First-principles data

| compound | symmetry | case | theory | result | expt. |
|---|---|---|---|---|---|
| Co2Cu3 | R-3m | Ni substituting for Co, 12.5% Ni | PBE | lattice parameter along the a axis 2.512 Å; c 31.63 Å; ⟨d⟩ from the doped site to its 12 NNs 2.530 Å; relative change in volume per atom -0.131 % | - |
| cubic MoCoSi | F-43m | - | PBE | lattice parameter along the a axis 5.545 Å | - |
| α-cristobalite SiO2 | P43212 | B substituting for Si, 25% B | PBEsol | lattice parameter along the a axis 4.841 Å; ⟨d⟩ from the doped site to its 4 NNs 1.458 Å; relative change in volume per atom -12.40 % | - |
| Bi2Te3 | R-3m | - | PBE+D3(BJ) | lattice parameter along the a axis 4.390 Å; c 30.25 Å; ρ 7.902 g/cm³; mean NN distance 3.102 Å; mean Te–neighbor distance (3 nearest neighbors) 3.125 Å | a = 4.382 Å (powder XRD), density = 7.5 g/cm³ (solid at its melting point) |
| orthorhombic KLaSn2O6 | Amm2 | - | PBE | lattice parameter along the a axis 8.266 Å; b 5.795 Å; c 5.796 Å; ρ 6.118 g/cm³; mean NN distance 2.209 Å; mean K–neighbor distance (12 nearest neighbors) 3.044 Å | - |
| Nowotny–Juza lithium zinc nitride | - | - | PBE | lattice parameter along the a axis 4.925 Å | a = 4.877 Å (fluorite type) |
| tetragonal ordered Cd0.8Hg0.2Te | I-4 | point defect Ga_Cd, 1 out of 12 | PBEsol | lattice parameter along the a axis 10.26 Å; c 6.497 Å; ⟨d⟩ from the doped site to its 4 NNs 2.709 Å; relative change in volume per atom -0.071 % | - |
| orthorhombic ordered Ta0.5Nb0.5C | Pmma | point defect Pb_Nb, 1 out of 8 | PBEsol | lattice parameter along the a axis 5.358 Å; b 3.104 Å; c 5.380 Å; ⟨d⟩ from the doped site to its 6 NNs 2.341 Å; relative change in volume per atom 2.122 % | - |